Computed values

According to rev-vdW-DF2, SnO (Cmc21, orthorhombic) has a mean atomic volume of 18.0 Å3/atom. Experiment gives it a volume of 19.88 Å³/atom (diffraction). According to DFT (PBEsol), MgCd2ZnO4 (R3m) has a mean atomic volume of 14.0 Å3/atom. At the AM05 level, Cu2CdZnO4 (Pm, monoclinic) shows a mean atomic volume of 12.6 Å3/atom. According to MACE-MPA-0 (machine-learned potential), Gd2SiWO8 (I-4, tetragonal) has a mean atomic volume of 12.4 Å3/atom. According to SevenNet-l3i5 (machine-learned potential), KNb4O5F (P4/mmm, tetragonal) has a mean atomic volume of 13.7 Å3/atom. When it is measured, the volume is 13.15 Å³/atom (diffraction). At the PET-OMat-S+D3(BJ) (machine-learned potential) level, In5GaPAs5 (P3m1) shows a mean atomic volume of 27.1 Å3/atom. At the PET-OMAD-S (machine-learned potential) level, NaYBi6 (P4/mmm, tetragonal) (at 4.5 GPa) shows a mean atomic volume of 27.0 Å3/atom. According to PET-OMAD-S (machine-learned potential), Sr2YSbO6 (Fm-3m, cubic) has a mean atomic volume of 14.2 Å3/atom.